DFT results

[PET-MAD-S 1.6 (machine-learned potential)] HfSi4Ti [P21/m, no. 11]: atomic volume = 15.2 A^3/atom
[HSE06 hybrid DFT] As2GaIn2Sb(11-20) surface [P3m1, no. 156], 8.8 Å film: ionization potential = 5.20 eV
[DFT-LDA] Ge2SSe [P21/m], sheet, 1 layer: ionization potential = 4.46 eV [measured: Ge2SSe (alloy, Pnma): ionisation energy = 5.6 eV (XPS)]
[DFT (PBEsol)] cubic double perovskite O6Sr2WZn: atomic volume = 12.5 A^3/atom [measured: volume = 12.59 Å³/atom (diffraction)]
[MACE-MPA-0 (machine-learned potential)] CsCl-type AlNi, neutral Ni antisite on the Al site (NiAl), 32-atom cell, Ni-rich: defect formation energy = -0.42 eV
[DFT (PBEsol)] CGe3Si4 [P-43m, no. 215], neutral C monovacancy (VC), 64-atom cell: density of states within about 0.4 eV of the Fermi energy = 0.204 states/eV per atom
[DFT (PBEsol)] Bi5SbSeTe8, nanosheet (remark: doubtful): electron affinity χ = 4.54 eV
[PET-OMAD-S+D3(BJ) (machine-learned potential)] Al8AsPSb6 [Amm2]: bulk modulus = 60 GPa
[DFT-LDA] MoSe4W [Pmmn, no. 59], nanosheet, 2 layers: electron affinity χ = 4.11 eV
[MACE-MPA-0 (machine-learned potential)] Ge2NiPd [Pmn21, no. 31]: atomic volume = 15.2 A^3/atom
[DFT (PBEsol)] Cd3O4Zn [Pm-3m, no. 221] (remark: doubtful: it includes the strain energy of another functional's geometry): enthalpy of mixing ΔH_mix from the Fm-3m end members CdO and ZnO = 70.73 meV per atom
[DFT (PBEsol)] Nb2Mo3 [C2/m], (100) surface, 6.5 Å film: density of states within about 0.2 eV of the Fermi energy = 1.171 states/eV per atom
[r2SCAN meta-GGA] RuRhAl2 [P4/mmm], neutral Ru vacancy, 32-atom cell (remark: doubtful): density of states within about 0.4 eV of the Fermi energy = 0.332 states/eV per atom
[GLLB-SC] orthorhombic InS(0 0 1) surface [Pnnm, no. 58], 7.9 Å film: theoretical electronic band gap = 2.35 eV [measured: bulk InS (Pnnm): band gap = 1.9 eV (single crystal, 300 K, optical measurements)]
[DFT (PBE)] In2GaPAs2 [Imm2]: unit cell dimension a = 4.184 Å, unit cell dimension b = 4.219 Å, c = 18.07 Å
[r2SCAN meta-GGA] Ge3Hf3N8 [Imm2, no. 44]: unit cell dimension a = 5.953 Å, unit cell dimension b = 6.238 Å, c = 9.033 Å